Computed values

When PtY2O2 in I4/mmm is calculated with HSE06 (remark: doubtful: it includes the strain energy of another functional's geometry), the formation enthalpy is -2.77 eV per atom. When MgBeZn4S6 in P3m1 is calculated with LAK (remark: doubtful: it includes the strain energy of another functional's geometry), the formation enthalpy is -1.19 eV per atom. We ran PBEsol on Cd5S2Se2Te in I-4m2 and found that its formation enthalpy is -0.55 eV per atom. We ran PBEsol on MoW4Ta in Cmm2 and found that its formation enthalpy is -0.05 eV per atom. When W2NbC2N in Amm2 is calculated with SOGGA, the formation enthalpy is -0.53 eV per atom. When BiZn3I3 in Pm is calculated with r2SCAN+D3(BJ)-ATM, the formation enthalpy is -0.52 eV per atom. When NbTiSc2O7 in Cm is calculated with TPSS (remark: doubtful: it includes the strain energy of another functional's geometry), the formation enthalpy is -3.05 eV per atom. We ran r2SCAN+D3(BJ) on CuAuSi in F-43m and found that its formation enthalpy is 0.05 eV per atom. When BaLiP in P-6m2 is calculated with r2SCAN, the formation enthalpy is -1.06 eV per atom. In the lab, GaN (P63mc) shows a formation enthalpy of -100 kJ/mol. When GaN (gallium nitride) in P4_2/mnm is calculated with PET-OMAD-S (machine-learned potential), the formation enthalpy is -0.55 eV per atom. When ScHfTi2O4 in P2/m is calculated with WC (remark: doubtful: it includes the strain energy of another functional's geometry), the formation enthalpy is -2.70 eV per atom. When NbZrC2 in R3m is calculated with HSE06, the formation enthalpy is -0.58 eV per atom. We ran r2SCAN on ThK2Sb2 in P-3m1 and found that its formation enthalpy is -0.75 eV per atom. When CaBa2Te3 in P-3m1 is calculated with PET-OMAD-S (machine-learned potential), the formation enthalpy is -1.70 eV per atom. We ran HSE06 on AuCuCs2Cl6 in I4/mmm and found that its formation enthalpy is -1.19 eV per atom. We ran HSE06 on Cd2Au2La in I4/mmm and found that its formation enthalpy is -0.58 eV per atom. We ran SevenNet-0 (machine-learned potential) on Ta5Mo3 in Cmmm and found that its formation enthalpy is -0.18 eV per atom. We ran PBEsol on MgCd3S2Te2 in Amm2 and found that its formation enthalpy is -0.62 eV per atom. We ran BEEF-vdW on AlHgSeI in P3m1 and found that its formation enthalpy is -0.62 eV per atom. We ran PBEsol on PdMo3Se8 in R-3 and found that its formation enthalpy is -0.26 eV per atom. We ran HSE06 on BaAg2GaGe in I-4m2 (remark: doubtful: it includes the strain energy of another functional's geometry) and found that its formation enthalpy is -0.20 eV per atom. When GaCo2LiS4 in I-42m is calculated with SCAN+rVV10 (remark: doubtful: it includes the strain energy of another functional's geometry), the formation enthalpy is -0.88 eV per atom. We ran r2SCAN on SnCu2Ba in R-3m and found that its formation enthalpy is -0.29 eV per atom. When MgAl2TiO6 in R-3 is calculated with r2SCAN, the formation enthalpy is -3.17 eV per atom.